Simulation summary

At the r2SCAN level, Ag3Ga (space group Pm-3m) (+0.8% biaxial strain in the (111) plane) shows a frequency of the lowest Γ-point optical mode (negative values denote imaginary frequencies) of 80.45 1/cm.
According to PET-OMAD-S (machine-learned potential), alpha-SnS (space group Pnma) (at 4.5 GPa) (remark: without LO-TO splitting) has a highest Γ-point phonon frequency of 287 1/cm.
At the PET-OMAD-S (machine-learned potential) level, Zr$_{2}$Ta$_{2}$Au (space group #139) shows a bulk modulus B of 140 GPa.
According to LDA, MgCuZnCdSe$_{4}$ (space group #82) has a density of states N(E) averaged over approximately E$_{F}$ ± 0.4 eV of 0.578 states/eV per atom.
At the BEEF-vdW level, Sr$_{2}$AuO$_{2}$Br (space group #166) shows a volume per atom of 24 A^3/atom.
At the r2SCAN level, CdInGaSe$_{2}$Te$_{2}$ (space group #5) (uniaxial strain ε = +2.4% along [001]) shows a unit-cell parameter a of 8.650 angstrom, a b of 11.32 angstrom, a lattice constant c of 6.306 angstrom, a crystallographic density D$_{x}$ of 5.310 g/cm^3, a ⟨d$_{NN}$⟩ of 2.552 angstrom and a shortest In–neighbor distance in the first coordination shell of 2.630 angstrom.
At the PBEsol level, TaNb$_{2}$HfN$_{4}$ (space group #25) (same cell size and shape as TaNb$_{2}$VN$_{4}$) shows a λ of 0.216 and a mean free path l$_{e}$ of conduction electrons at room temperature of 9.764 nm.
According to PET-MAD-S 1.6 (machine-learned potential), TaNi$_{2}$Al (space group #225) (-0.5% (001) biaxial strain) has a frequency of the lowest Γ-point optical mode (negative values denote imaginary frequencies) of 121.9 1/cm.
According to LDA, YScCu2 (space group Fm-3m) has a heat of formation of -0.2 eV atom⁻¹.
At the r2SCAN+D3(BJ) level, Ga$_{3}$TeSe$_{2}$ (space group #8) (+1% (001) biaxial strain) shows a volume per atom of 27 A^3/atom.
According to optB88-vdW, α-gallium oxide (+3% (10$\bar{1}$0) biaxial strain) has a volume per atom of 11 A^3/atom. Experimentally, unstrained Ga2O3 (C2/m) has a volume of 10.44 Å³/atom (273 K, diffraction).
At the r2SCAN level, SnHg3Se2Te2 (space group Fmm2) shows a density of states N(E) averaged over approximately E$_{F}$ ± 0.2 eV of 0.341 states/eV per atom.
At the vdW-DF2 level, Au (space group Im-3m) shows a density of states N(E) averaged over approximately E$_{F}$ ± 0.4 eV of 0.300 states/eV per atom.
At the PET-OMat-S+D3(BJ) (machine-learned potential) level, IO2F (space group Cc) (+3% biaxial strain in the (010) plane) shows a volume per atom of 17 A^3/atom.
At the rVV10 level, Ti2SnPtSe8 (space group P2/m) shows a density of states N(E) averaged over approximately E$_{F}$ ± 0.4 eV of 0.413 states/eV per atom, a polycrystalline shear modulus in the Voigt-Reuss-Hill approximation of 17.24 GPa, an E$_{VRH}$ of 45.16 GPa, a highest Γ-point phonon frequency of the simulation cell of 263.5 1/cm and a Poisson's ratio (Voigt–Reuss–Hill average) of 0.310.
At the HSE06 level, Ba2AlAsO6 (space group Fm-3m) shows a calculated direct band gap of 2.211 eV.
At the PBEsol level, Cu$_{2}$Co$_{2}$PtNi (space group #123) (+1% (001) biaxial strain, out-of-plane dimension fixed) shows a total magnetic moment per atom of 0.7 Bohr magnetons per atom.
According to PBEsol, MnPd$_{5}$ (space group #189) (remark: not the ground state) has a unit-cell parameter a of 4.741 angstrom, a lattice constant c of 4.461 angstrom, a crystallographic density D$_{x}$ of 11.22 g/cm^3, a ⟨d$_{NN}$⟩ of 2.731 angstrom, a shortest Mn–neighbor distance in the first coordination shell of 2.730 angstrom and a largest Mn–ligand distance in the first coordination shell of 2.737 angstrom.
At the r2SCAN level, KIrS$_{2}$ (space group #164) (same cell size and shape as KIrSe$_{2}$) shows a static ε$_{r}$ of 11.
According to PBEsol, Ga$_{6}$PAs$_{5}$ (space group #115) has a frequency of the lowest Γ-point optical mode (negative values denote imaginary frequencies) of 53.93 1/cm, a lattice thermal conductivity (κ$_{xx}$ + κ$_{yy}$ + κ$_{zz}$)/3 at room temperature of 27.82 W m⁻¹ K⁻¹, a lattice contribution to the thermal conductivity normal to the c axis at room temperature of 30.87 W m⁻¹ K⁻¹ and an average lattice thermal conductivity of the isotopically pure crystal at room temperature of 28.29 W m⁻¹ K⁻¹.
According to AM05, Sn$_{4}$GeSe$_{6}$ (space group #12) has a calculated band gap of 0.0 eV.
According to PET-OMat-S (machine-learned potential), ordered Cu$_{5}$Sn$_{0.5}$Ge$_{0.5}$ (space group #12) (P = 6 GPa) has a frequency of the lowest Γ-point optical mode (negative values denote imaginary frequencies) of 85.30 1/cm.
According to rVV10, Sn$_{3}$S$_{2}$Se$_{4}$ (space group #156) (under uniaxial strain of +1% in the [0001] direction, other dimensions fixed) has a calculated band gap of 0.4 eV.
According to PBEsol, 3C-silver (+1.5% (111) biaxial strain) has a ρλ perpendicular to the c-axis of 8.522 10⁻¹⁶ Ω m², a ρλ figure of merit for c-axis transport of 8.328 10⁻¹⁶ Ω m², an elastic strain energy of 4.197 meV atom⁻¹ and an avg. in-plane stress (+ = tension) of 2.736 GPa.
According to PBEsol, chalcopyrite zinc germanium nitride has a volume per atom of 11 A^3/atom. Measurements on ZnGeN2 (Pna21) find a volume of 11.40 Å³/atom (diffraction).
At the PBEsol level, Ag$_{2}$AuAsSe$_{4}$ (space group #82) shows a density of states N(E) averaged over approximately E$_{F}$ ± 0.2 eV of 0.259 states/eV per atom.
At the PBEsol level, CoPd$_{3}$ (space group #123) (+2% (001) biaxial strain) (remark: without LO-TO splitting) shows a highest Γ-point phonon frequency of 244 1/cm.
According to PBEsol, AlGaTe5 (space group I-4) has a heat of formation of -0.2 eV atom⁻¹.
At the r2SCAN+rVV10 level, Ti8Mo2NiPd (space group I4/mmm) shows a density of states N(E) averaged over approximately E$_{F}$ ± 0.4 eV of 1.258 states/eV per atom.
According to PET-MAD-S 1.6 (machine-learned potential), SrAu2AgGe (space group Imm2) has a volume per atom of 22 A^3/atom.
At the PBEsol level, Fe$_{3}$PtCo$_{2}$ (space group #65) shows a total magnetic moment per atom of 1.9 Bohr magnetons per atom.
At the HSE06 level, Sn3Si2 (space group Imm2) (-1% uniaxial strain along [010]) shows an elastic strain energy of 0.927 meV atom⁻¹ and a uniaxial stress (+ tensile, − compressive) of -1.042 GPa.